## B1 AgCl
r²SCAN results
T$_m$: 469.0 K
experiment: melting point 455 °C, or 728 K (face centered cubic)

## rock-salt NaI, at 3 GPa
r²SCAN results
T$_m$: 1426 K
experiment: NaI (Fm-3m) at ambient pressure: melting point 928 K

## rock-salt BaS (space group #225)
r²SCAN results
T$_m$: 2269 K
experiment: melting point 2500 K (CRC Handbook value)

## rock-salt PbTe (space group #225), at 2 GPa
PBEsol results
T$_m$: 1209 K
experiment: PbTe (Fm-3m) at ambient pressure: melting point 1197 K (CRC Handbook value)

## NaCl-type CsCl
r²SCAN results
T$_m$: 785.2 K
experiment: melting point 918 K (NaCl type)

## cubic perovskite CsCaBr$_3$ (space group #221)
r²SCAN results
T$_m$: 978.2 K
experiment: melting point 1096 K (differential thermal analysis)

## rock-salt SrSe (space group #225)
r²SCAN results
T$_m$: 2473 K
experiment: melting point 1873 K (phase diagram)

## stannite Cu2HgSiTe4 (space group I-42m)
r²SCAN results
T$_m$: 784.4 K
experiment: melting point 625 °C (tetragonal, congruent)

## rutile MgF$_2$
r²SCAN results
T$_m$: 1549 K
experiment: melting point 1263 °C (sellaite)

## KInTe$_2$ (space group #140)
r²SCAN results
T$_m$: 880.8 K

## wurtzite ZnS (space group P63mc)
r²SCAN results
T$_m$: 1843 K
experiment: ZnS (wurtzite, P63mc): melting point 1850 °C, or 2123 K

## CoB (space group #62), at 2.5 GPa
r²SCAN results
T$_m$: 1906 K
experiment: CoB (Pnma) at ambient pressure: melting point 1733 K